| Crystal | Symmetry | Case | experiment | Theory | Remark | Result |
|---|---|---|---|---|---|---|
| AuMg4Rh | P4/mmm | - | - | PET-OMAD-S (machine-learned potential) | without LO-TO splitting | highest phonon wavenumber at q = 0 (without LO–TO splitting) 338 cm-1 |
| InO8Rh3Sr2 | R3m | - | - | r2SCAN meta-GGA | - | theoretical VBM–CBM gap 1.56 eV |
| La4Pt4MgCd | C2/m | - | - | WC | doubtful: it includes the strain energy of another functional's geometry | formation energy referenced to the Immm phases of La2Pt2Mg and La2Pt2Cd -3.884 meV per atom |
| Cu3Ir2Pt | P-6m2 | biaxially strained by +0.75% in the (0001) plane | - | HSE03 | - | theoretical VBM–CBM gap 0.00 eV |
| Mn3Pb | P63/mmc | - | - | HISS | - | magnetic moment 3.45 Bohr magnetons per atom |
| GeMg2O6Sn | C2/m | - | - | r2SCAN meta-GGA | - | εs 18.2 |
| Y2ZrTaAs2 | Immm | - | - | BEEF-vdW | - | cell volume per atom 21.4 Å³/atom |
| stannite BeCu2S4Sn | - | - | - | mTASK | - | theoretical VBM–CBM gap 0.70 eV |
| AuCu4Pd | F-43m | - | - | TM | - | formation energy -0.03 eV/atom |
| RhSbV | F-43m | - | - | PBEsol+DMFT | - | theoretical VBM–CBM gap 0.00 eV |
| InN6ScW2 | Pm | biaxially strained by -1% in the (100) plane | - | DFT (PBEsol) | - | frequency of the lowest Γ-point optical mode (negative values denote imaginary frequencies) 49.69 cm-1 |
| cubic S2Ti | Fd-3m | ε_biax = -2.25% in the (110) plane, all other strains zero | - | PET-MAD-S 1.6+D3(BJ) (machine-learned potential) | without LO-TO splitting | highest phonon wavenumber at q = 0 (without LO–TO splitting) 417 cm-1 |
| Hf2CS MAX phase | P63/mmc | - | - | SevenNet-l3i5 (machine-learned potential) | - | cell volume per atom 14.9 Å³/atom |
| S | C2221 | -0.75% biaxial strain in the (001) plane | unstrained S (Fddd): volume 25.52 Å³/atom (diffraction) | HSE06+D3 | - | cell volume per atom 27.6 Å³/atom |
| L10 NiPd | P4/mmm | - | - | DFT (PBEsol) | without LO-TO splitting | highest phonon wavenumber at q = 0 (without LO–TO splitting) 256 cm-1 |
| NOTa | C2/m | -1.5% strain applied along the [001] axis | - | r2SCAN meta-GGA | - | maximum first-shell bond length around tantalum 2.331 Å; strain averaged over the two transverse directions 0.477 % |